Li₂PbSi (P6₃/mmc), pressurized to 2 GPa
functional: PBEsol
remark: doubtful
electronic density of states near the Fermi level (within about 0.2 eV): 0.353 states/eV per atom

HfNiSi2 (Pmn21), +0.5% biaxial strain in the (001) plane
functional: PBEsol
mean atomic volume: 14 Å³ per atom

MoB₂ (P6₃/mmc)
functional: PET-OMAD-S (machine-learned potential)
mean atomic volume: 9 Å³ per atom
measured: MoB2 (P6/mmm): volume 8.36 Å³/atom (diffraction)

Cd₂Sn (P6₃/mmc), pressurized to 6 GPa
functional: PET-OMat-S (machine-learned potential)
mean atomic volume: 23 Å³ per atom

SmYFe₈B₂ (P6/mmm)
functional: PBE
formation enthalpy: -0.2 eV per atom

MgHgS₂ (R3m), -0.8% axial strain in the [112̄0] direction
functional: PBE+D3
mean atomic volume: 24 Å³ per atom

AgLi₆BiO₆ (R3̄m)
functional: PBE
hole eff. mass (directional harmonic avg.): 1.761 mₑ

AlB3As4 (C2/m)
functional: PBE+D3(BJ)
mean atomic volume: 16 Å³ per atom

NaAlTe2 (Amm2)
functional: r²SCAN+rVV10
remark: doubtful: it includes the strain energy of another functional's geometry
formation enthalpy: -0.5 eV per atom

HfZrO₄ (I4₁/a), +1.5% [001] uniaxial strain, lateral dimensions fixed
functional: PBE
remark: doubtful
hole eff. mass (directional harmonic avg.): 1.327 mₑ

BaCoSO (Cmcm), +2.25% [010] uniaxial strain, lateral dimensions fixed
functional: PBEsol
remark: doubtful
degree of spin polarisation around E_F: -55.95 %

27R-SiC (R3m), +3% axial strain in the [0001] direction
functional: PBEsol
mean strain normal to the load axis: -0.247 %